Computed values

Task: estimate the GW (G₀W₀@r2SCAN) result for LaBiCu2O2S2 (P4mm).
Answer: calculated smallest valence-to-conduction band separation at the same k-point 1.43 eV, calculated band gap with SOC 1.19 eV and calculated E_g^dir (with SOC) 1.21 eV

Task: estimate the GW (G₀W₀@r2SCAN) result for Ag2CdGeTe4 (I-4).
Answer: calculated smallest valence-to-conduction band separation at the same k-point 0.88 eV, calculated band gap with SOC 0.68 eV and calculated E_g^dir (with SOC) 0.68 eV

Task: estimate the G₀W₀@r2SCAN result for Pb4V2O4(Se2O5)(SeO3)4 (Fdd2) (on the r2SCAN structure).
Answer: calculated smallest valence-to-conduction band separation at the same k-point 4.16 eV

Measurements on PbCu2O2 (C2/c) find a band gap of 1.7 eV (powder, optical measurement).
Task: estimate the G₀W₀@HSE06 result for PbCu2O2 (C2/c) (on the r2SCAN structure).
Answer: calculated smallest valence-to-conduction band separation at the same k-point 2.05 eV

As measured, LuN (Fm-3m) has a smallest direct gap of 1.6 eV (optical interband edge).
Q: What does G₀W₀@HSE06 give for B1 lutetium(III) nitride (on the r2SCAN structure)?
A: The calculated smallest valence-to-conduction band separation at the same k-point is 1.98 eV.

Task: estimate the HSE06 result for yttrium monochloride (R-3m).
Answer: calculated smallest valence-to-conduction band separation at the same k-point 1.24 eV

Task: estimate the HSE06 result for Fe2SeS (P4mm).
Answer: calculated smallest valence-to-conduction band separation at the same k-point 2.17 eV

In experiments on CeFe4P12 (Im-3), the optical gap is 0.23 eV (filled skutterudite, optical).
Q: What does G₀W₀@r2SCAN give for filled skutterudite CeFe4P12 (Im-3) (on the r2SCAN structure)?
A: The calculated smallest valence-to-conduction band separation at the same k-point is 0.72 eV.